Computed values

At the DFT (LDA) level, the (11$\bar{2}$0) KTlO$_{2}$ surface (space group R$\bar{3}$m) (d$_{slab}$ = 5.2 Å) shows a CBM depth below vacuum of 3.37 eV.
According to DFT-r2SCAN, the (110) thortveitite-type Co$_{2}$P$_{2}$O$_{7}$ surface (d$_{slab}$ = 10.0 Å) has a CBM depth below vacuum of 4.74 eV.
According to DFT-PBEsol, the (100) RbIO$_{3}$ surface (space group Pmn2$_{1}$) (d$_{slab}$ = 12.6 Å) has a CBM depth below vacuum of 3.15 eV.
At the DFT-HSE06 level, the (11$\bar{2}$0) ZrHgS$_{2}$ surface (space group R$\bar{3}$m) (d$_{slab}$ = 7.2 Å) shows a CBM depth below vacuum of 4.22 eV.
At the HISS level, the (010) IrP$_{2}$ surface (space group P2$_{1}$/c) (d$_{slab}$ = 11.6 Å) shows a CBM depth below vacuum of 4.97 eV.
According to r²SCAN+D3(BJ), a neutral selenium vacancy (V$_\text{Se}$) (site 1 of 2) in a sheet of HBiSe$_{2}$O$_{6}$ (supercell of 30 atoms) (remark: doubtful) has a CBM depth below vacuum of 4.35 eV.
According to r²SCAN+rVV10, a two-dimensional crystal of ordered W$_{0.5}$Mo$_{0.5}$S$_{1.5}$Se$_{0.5}$ (remark: doubtful) has a CBM depth below vacuum of 3.95 eV.
According to DFT-HSE06, Sb substituting for Se in a sheet of MoSSe (1 in 12) (remark: doubtful) has a CBM depth below vacuum of 5.17 eV.
According to LDA+U, a sheet of CuAsO2 (space group P-1) (2 layers) has a CBM depth below vacuum of 3.39 eV.
At the HISS level, the (010) SrLaAgSTe$_{2}$ surface (space group Cmcm) (d$_{slab}$ = 14.4 Å) shows a CBM depth below vacuum of 2.37 eV.
At the DFT-HSE06 level, the (010) Cd$_{2}$HgTe$_{3}$ surface (space group Cc) (d$_{slab}$ = 20.7 Å) shows a CBM depth below vacuum of 4.26 eV.
At the DFT-r2SCAN level, the (010) ordered Mg$_{0.5}$Hg$_{0.5}$S surface (space group Pna2$_{1}$) (d$_{slab}$ = 4.1 Å) shows a CBM depth below vacuum of 3.73 eV.
According to HSE12, a neutral sulfur vacancy (V$_\text{S}$) (next to 2 In and 1 Sc) in a sheet of ScInS$_{3}$ (supercell of 20 atoms) (remark: doubtful) has a CBM depth below vacuum of 4.60 eV.
According to DFT-r2SCAN, a neutral Br vacancy in a sheet of RhPoBr (36-atom cell) has a CBM depth below vacuum of 4.25 eV.
At the DFT-PBEsol level, the (100) Zn$_{3}$S$_{2}$Te surface (space group Imm2) (d$_{slab}$ = 9.9 Å) shows a CBM depth below vacuum of 3.55 eV.
At the DFT-HSE06 level, the (11$\bar{2}$0) RbScTe$_{2}$ surface (space group P6$_{3}$/mmc) (d$_{slab}$ = 4.3 Å) shows a CBM depth below vacuum of 2.65 eV.
At the rVV10 level, a two-dimensional crystal of ordered PtS$_{0.5}$SeTe$_{0.5}$ (space group P2$_{1}$) (1L nanosheet) (remark: doubtful) shows a CBM depth below vacuum of 4.32 eV.
At the DFT-PBEsol level, the (100) ordered Ba$_{0.5}$Sr$_{0.5}$MgBi$_{2}$ surface (space group I4mm) (d$_{slab}$ = 4.6 Å) shows a CBM depth below vacuum of 3.79 eV.
According to DFT-HSE06, a (11$\bar{2}$0)-oriented film of Cs$_{2}$KI$_{3}$ (slab thickness ca. 10 Å, Miller indices {110} in the underlying cubic lattice, Tl substitution at the outermost Cs positions) has a CBM depth below vacuum of 2.15 eV.
In the lab, CdTe (F-43m) shows an electron affinity of 4.28 eV. At the PBE0@PBE level, the (10$\bar{1}$0) hexagonal CdTe surface (d$_{slab}$ = 4.0 Å) shows a CBM depth below vacuum of 3.04 eV.
According to HISS+SOC, the (110) InSnI$_{3}$ surface (space group C2/m) (d$_{slab}$ = 8.6 Å) has a CBM depth below vacuum of 3.33 eV.
At the DFT-HSE06 level, the (010) ordered Cs$_{0.2}$Rb$_{0.8}$F surface (space group C2/m) (d$_{slab}$ = 6.0 Å) shows a CBM depth below vacuum of 0.78 eV.
According to PBEsol+D3, the (10-10) surface of MgCd2Zn3S6 (space group P31m) (17.6 Å film) has a CBM depth below vacuum of 4.12 eV.
According to DFT-PBEsol, the (11$\bar{2}$0) ordered Ga$_{0.75}$Al$_{0.25}$P$_{0.25}$As$_{0.75}$ surface (space group P3m1) (d$_{slab}$ = 7.9 Å) has a CBM depth below vacuum of 3.94 eV.